Ca4GeTe3S2 (P1, no. 1) was studied in LDA, where its volume equals 26 Å3/atom. ScBi2SbSe6 (Cm, no. 8) was studied in HSE06+D3, where its volume equals 28 Å3/atom. ordered PbS0.2Te0.8 (C2/m, no. 12) was studied in r²SCAN, where its volume equals 33 Å3/atom. Ni5Si (P-62m) was studied in r²SCAN, where its volume equals 10 Å3/atom. CsKPdH4 (I-4m2, no. 119) was studied in PET-MAD-S 1.6 (machine-learned potential), where its volume equals 22 Å3/atom. TiNiAl5 (Cm, no. 8) was studied in HSE06, where its volume equals 15 Å3/atom. Within r²SCAN, Ag7AuAl6 (Amm2, no. 38) is found to have a volume of 16 Å3/atom. Ti2CuPtAl4 (P4/mmm) was studied in PBEsol, where its volume equals 15 Å3/atom. Ru2O5 (C2/m, no. 12) was studied in r2SCAN+SOC, where its volume equals 13 Å3/atom. TaNb2O6 (P42/mnm, no. 136) was studied in PET-OMat-S (machine-learned potential), where its volume equals 12 Å3/atom. Within r²SCAN, PdPbF6 (R-3m) is found to have a volume of 13 Å3/atom. AlB2-type tungsten diboride was studied in MS2, where its volume equals 9 Å3/atom. In the lab, it shows a volume of 8.03 Å³/atom (diffraction).